DFT (r2SCAN) gives HfO2 (C2/m) a volume of 14.5 Å³ per atom. In experiments on HfO2 (P21/c), the volume is 11.53 Å³/atom (diffraction).

optB86b-vdW predicts that intermetallic Ti$_{2}$NbV$_{2}$Fe (C2/m, #12) (-4.5% equibiaxial strain in (100), other strain components zero) (remark: doubtful: the average over energy may be far from the value at the Fermi level itself, and can even change the other way) has a density of states within about 0.2 eV of the Fermi level of 0.831 states/eV per atom.